DFT results

formula, space group, system, theory, remark, result, expt.
tetragonal CuGa, #123, -, DFT-PBE, doubtful, average Fermi velocity 10.29 10⁵ m/s, -
orthorhombic AlBN2, #26, uniaxial strain ∥ [100]: +3%, DFT (LDA), -, V/N 8.0 Å³/atom, -
ZrAlC2, P4/mmm, -, TPSS, -, V/N 11.8 Å³/atom, -
tetragonal ScNbS4, #82, -, DFT-PBEsol, without LO-TO splitting, top zone-centre optical mode 419 cm-1, -
BaSe, Fm-3m, on the lattice of BaS, DFT-r2SCAN, without LO-TO splitting, top zone-centre optical mode 132 cm-1, unstrained BaSe (Fm-3m): highest zone-centre phonon = 100 cm⁻¹ (infrared reflection TO mode)
trigonal Hf2WMo3N6, #156, uniaxial strain ∥ [0001]: +1.6%, vdW-DF2, -, density of states N(E) averaged over approximately EF ± 0.4 eV 0.413 states/eV per atom, -
Mg7La, P4/mmm, -2% biaxial strain in the (001) plane, DFT-PBEsol, without LO-TO splitting, top zone-centre optical mode 244 cm-1, -
Ni3PtSi4, Pm, +1.2% uniaxial strain along [001], DFT-PBEsol, -, density of states N(E) averaged over approximately EF ± 0.2 eV 0.296 states/eV per atom; elastic strain energy 0.956 meV atom⁻¹; applied uniaxial stress (σ > 0 for tension) 1.859 GPa, -
InGaAs2, Cm, -0.8% uniaxial strain along [010], PET-OMat-S (machine-learned potential), -, V/N 26.5 Å³/atom, -
Ga2SeS, P-6m2, "-1.5% biaxial strain in the (0001) plane, other dimensions held", HSE06@PBE, -, computed lowest direct band-gap energy E_dir 2.174 eV, -
WCrO6, P4/mbm, -, PET-OMAD-S (machine-learned potential), -, V/N 12.2 Å³/atom, -
rhombohedral Al8P3As5, #160, "biaxial ε∥ = -1%, (0001) plane", DFT-PBEsol, -, strain along the (0001) plane normal 0.556 %, -
Ba2SnZrO6, P4/mmm, -, DFT-r2SCAN, -, computed lowest direct band-gap energy E_dir 3.296 eV, "BaZr0.5Sn0.5O3 (alloy, Pm-3m): band gap = 4.2 eV (UV-vis diffuse reflectance at room temperature)"
tetragonal Pb2SnNbO6, #123, -, SevenNet-0 (machine-learned potential), -, V/N 14.1 Å³/atom, -
t-hafnium oxide, -, uniaxial strain ∥ [001]: +1%, HSE06@PBE, -, computed bandgap energy 6.49 eV, unstrained HfO2 (phase not stated): band gap = 5.8 eV (approximate)
tetragonal Na3BrI2, #123, -, PET-OMAD-S (machine-learned potential), -, V/N 29.5 Å³/atom, -
orthorhombic NbRh, #51, -, DFT-PBE, -, computed bandgap energy 0.00 eV, "band gap = 0 eV (B19, a metal, no gap)"
Pb2SSe, -, sheet, PET-OMat-S (machine-learned potential), -, lowest ω_opt(Γ) (< 0 if imaginary) 32.36 cm-1, -
trigonal FeMo2, #164, "ordered, space group P-3m1, 42% unlike pairs", DFT-PBEsol, -, mass per unit volume 9.802 g/cm3; average distance from each atom to its closest neighbor 2.596 Å; a-axis lattice constant 4.278 Å; c-axis lattice parameter 5.297 Å, -
trigonal Sn2SiGe3, #156, -, DFT (LDA), doubtful: it includes the strain energy of another functional's geometry, E_form 0.10 eV per atom, -
rhombohedral Sr3CoIrO6, #167, "biaxial ε∥ = +3%, (0001) plane", DFT-PBEsol, -, V/N 13.7 Å³/atom, -
orthorhombic In3AlP2As2, #25, -, DFT-PBEsol, -, V/N 25.3 Å³/atom, -
hexagonal NaLaNi4Si2, #187, -, DFT-PBEsol, -, a-axis lattice constant 3.971 Å; c-axis lattice parameter 9.943 Å; mass per unit volume 5.538 g/cm3; average distance from each atom to its closest neighbor 2.454 Å, -
LiF, Fm-3m, "+1% biaxial strain in the (001) plane, other dimensions held", DFT-PBE, -, elastic strain energy 0.689 meV atom⁻¹; mean in-plane normal stress in the tension-positive convention 1.516 GPa, -
trigonal NbMoS3Se, #156, under 1 GPa pressure, r²SCAN+D3(BJ), -, density of states N(E) averaged over approximately EF ± 0.2 eV 0.436 states/eV per atom, -
hexagonal AlB5N6, #189, "(0001) in-plane biaxial strain of +4.5%, no out-of-plane cell relaxation", DFT (LDA), -, computed bandgap energy 2.85 eV, -
CdInAlO4, Imma, -, HSE06@PBE, -, computed lowest direct band-gap energy E_dir 2.869 eV, -
monoclinic SiGe5N8, #9, "biaxial ε∥ = -0.8%, (001) plane", DFT-r2SCAN, -, elastic strain energy 1.882 meV atom⁻¹; mean in-plane normal stress in the tension-positive convention -3.174 GPa, -
tetragonal TaWC2, #123, -, LAK, -, density of states N(E) averaged over approximately EF ± 0.2 eV 0.382 states/eV per atom; average Fermi velocity 8.828 10⁵ m/s, -
L10 NiPt, #123, -, DFT-PBEsol, -, V/N 12.8 Å³/atom, -
β-tin nitride, #176, -, DFT (LDA), without LO-TO splitting, top zone-centre optical mode 777 cm-1, -
tetragonal CsPbICl2, #123, -, SevenNet-l3i5 (machine-learned potential), -, E_form -1.40 eV per atom, -